DFT results

We ran r²SCAN+D3 on Ba1 Ga1 H1 Si1 [P3m1] and found that its volume is 20.4 Å³ per atom. In the lab, it shows a volume of 21.11 Å³/atom (diffraction).

We ran DFT (r2SCAN) on Ca2 Li1 N2 Rh1 [Pmmm] and found that its volume is 16.2 Å³ per atom.

When Ba2PCl [R-3m] is calculated with evGW0 from PBE, the least direct gap by evGW0 is 2.34 eV.

We ran DD-r²SCANH with spin-orbit coupling on Be1 Ge1 O3 [C2/m] and found that its calculated band gap is 6.59 eV.

When La3 O6 Sc1 [P21/c] is calculated with hybrid DFT (HSE06), the electronic permittivity is 4.18, the lowest optical vibration at Γ is 59 cm⁻¹ and the highest vibration at Γ, with the longitudinal shift is 624 cm⁻¹.

We ran r²SCAN+rVV10 on Ba2SrI6 [Immm] and found that its lowest optical vibration is 35 cm⁻¹ and its top vibration frequency is 127 cm⁻¹.

When Ba8(BrO3)Br15 [Pm] is calculated with r²SCAN+rVV10, the density is 4.81 g/cm³ and the cohesive energy is 4.10 eV/atom.

When In5 Ir1 La1 [P4/mmm] is calculated with PBEsol with the coupling to phonons, the Sommerfeld coefficient γ is 7.10 mJ/(mol K²).

When ordered CuGa0.5Al0.5Te2 [I-42m] is calculated with DFT (r2SCAN), the density is 5.57 g/cm³, the energy above competing phases is 9 meV/atom and the cohesive energy is 3.29 eV/atom.

We ran r²SCAN+rVV10 on BaBeF4 (barium beryllium fluoride) [I41/amd] and found that its density is 3.92 g/cm³, its energy above competing phases is 96 meV/atom and its cohesive energy is 5.50 eV/atom.

When MgPd2Cu [I4/mmm] is calculated with PBEsol with the coupling to phonons, the Sommerfeld coefficient γ is 2.22 mJ/(mol K²).

When In1 Li1 Mg1 [P3m1] is calculated with r²SCAN, from the optical spectrum, the plasma energy of the free electrons is 5.88 eV.

We ran DFT (PBEsol) on PtCuBe2 [P4/mmm] and found that its energy of formation is -0.45 eV per atom.

We ran DFT (r2SCAN) on H6 V2 Zr1 [I4/mmm] (spin-paired calculation) and found that its calculated band gap is 0.00 eV.

When Pd2CdZn [P4/mmm] is calculated with DFT (PBEsol), the phonon-limited resistivity at 300 K along the best direction is 2.42 μΩ cm, the ratio of the highest to the lowest resistivity by direction is 1.76, the phonon-limited resistivity at 77 K by Ziman's formula is 0.62 μΩ cm, the rise of the phonon-limited resistivity with temperature at 300 K is 0.35 % per K, the Drude lifetime of the electrons at 300 K is 29.6 fs and the plasma energy in PBEsol is 6.97 eV.

We ran r²SCAN+rVV10, from the Fermi surface on NiPd2Te6 [P-31m] and found that its mean plasma frequency is 4.25 eV.

When B2 TiFe is calculated with DFT (r2SCAN), the phonon-limited resistivity at 300 K along the best direction in r2SCAN is 6.61 μΩ cm, the ratio of the highest to the lowest resistivity by direction in r2SCAN is 1, the phonon-limited resistivity at 77 K by Ziman's formula is 0.54 μΩ cm, the rise of the phonon-limited resistivity with temperature at 300 K in r2SCAN is 0.41 % per K, the Drude lifetime of the electrons at 300 K in r2SCAN is 53.7 fs and the plasma energy in r2SCAN is 3.71 eV.

When wolframite-type scandium orthotantalate [P2/c] (temperature: 300) is calculated with DFT (PBEsol), the lattice thermal conductivity in its best direction at 300 K by the Boltzmann equation in PBEsol is 10.77 W/(m K), the mean lattice thermal conductivity with one isotope of each element at 300 K by the Boltzmann equation in PBEsol is 8.54 W/(m K), the share of the heat-carrying phonons' scattering that is by four-phonon collisions at 300 K by the Boltzmann equation in PBEsol is 4 %, the free path beyond which half of the heat is carried at 300 K by the Boltzmann equation in PBEsol is 38.0 nm, the lattice thermal conductivity along a at 300 K by the Boltzmann equation in PBEsol is 8.59 W/(m K) and the lattice thermal conductivity along b at 300 K by the Boltzmann equation in PBEsol is 6.31 W/(m K).

We ran DFT (r2SCAN) on MnTiO3 (manganese metatitanate) [Pnma] and found that its lowest optical vibration at Γ is -100 cm⁻¹ and its highest vibration at Γ, without the longitudinal shift is 767 cm⁻¹. In experiments on MnTiO3 (ilmenite, R-3), the highest zone-centre phonon is 684 cm⁻¹ (ceramic, 300 K, Raman spectroscopy).

When wolframite indium orthotantalate [P2/c] (temperature: 300) is calculated with Boltzmann equation in PET-MAD, on a structure that the potential relaxed and DFT didn't, the mean lattice thermal conductivity at 300 K by the Boltzmann equation in a learned potential is 12.48 W/(m K), the lattice thermal conductivity in its best direction at 300 K by the Boltzmann equation in a learned potential is 17.00 W/(m K), the lattice thermal conductivity in its worst direction at 300 K by the Boltzmann equation in a learned potential is 8.79 W/(m K), the ratio of the best direction's lattice thermal conductivity to the worst's at 300 K by the Boltzmann equation in a learned potential is 1.94, the mean lattice thermal conductivity with one isotope of each element at 300 K by the Boltzmann equation in a learned potential is 12.49 W/(m K) and the mean width of the phonons, as a share of their frequency, at 300 K by the Boltzmann equation in a learned potential is 1.5 %.

When HoZnCH [P4/nmm] is calculated with hybrid DFT (HSE06) (remark: 4f levels left out), the calculated least direct gap is 0.63 eV.

When Cl12 Sr1 Ta2 [P-4] is calculated with r²SCAN+rVV10, the net moment is 0.00 μB per atom.

When In2S3 (diindium trisulfide) [I41/amd] is calculated with r²SCAN+rVV10, the change of the mean refractive index with pressure is -1.01 10⁻³ per GPa, the largest stress-optic coefficient is 26.69 per TPa, the largest acousto-optic figure of merit for longitudinal sound is 2.54 10⁻¹⁵ s³/kg and the largest Brillouin figure n⁷p²/ρv is 13.0 10⁻⁹ m² s/kg.

We ran GW (G₀W₀@r²SCAN) on Sc2Cr3O12 (scandium(III) chromate) [Ia-3d] (start: r²SCAN) and found that its calculated band gap is 4.32 eV.